Calculated properties

We ran DFT (PBEsol) on Na2MnN2 (space group P-3m1) and found that its near-Fermi-level density of states (DOS, window half-width ≈ 0.2 eV) is 0.370 states/eV per atom, its spin polarization near E_F is 45.12 % and its largest on-site spin moment is 2.326 μ_B. When cubic perovskite rubidium trifluoromanganate (fixed RbVF3 cell) is calculated with DFT (PBEsol), the calculated E_g is 2.60 eV. When Ta7Fe3B8 (space group P6/mmm) is calculated with DFT (PBE), the volume is 11.0 Å³ per atom. In experiments on it, the volume is 10.86 Å³/atom (295 K, diffraction). We ran DFT (PBEsol) on CaMnBiBr (space group Pmm2) (remark: not the ground state) and found that its mean Fermi velocity ⟨v_F⟩ is 1.823 10⁵ m/s and its largest on-site spin moment is 4.285 μ_B. When AlVC2 (space group P3m1) (under biaxial strain of +1% in the (0001) plane) is calculated with DFT-LDA, the near-Fermi-level density of states (DOS, window half-width ≈ 0.2 eV) is 0.281 states/eV per atom. When BiSi3 (space group Im-3m) is calculated with DFT (r2SCAN) (remark: doubtful), the mean Fermi velocity ⟨v_F⟩ is 9.397 10⁵ m/s. We ran PET-OMat-S (machine-learned potential) on SrAuAs (space group P63/mmc) (under biaxial strain of -3% in the (10-10) plane) and found that its strain energy per atom is 14.39 meV per atom and its average in-plane normal stress (+ tensile, − compressive) is -3.131 GPa. When CoCuSbP (space group P3m1) (-1% biaxial strain in the (11-20) plane) is calculated with DFT-LDA, the near-Fermi-level density of states (DOS, window half-width ≈ 0.2 eV) is 0.514 states/eV per atom, the mean Fermi velocity ⟨v_F⟩ is 5.150 10⁵ m/s, the strain energy per atom is 1.616 meV per atom and the average in-plane normal stress (+ tensile, − compressive) is -1.736 GPa.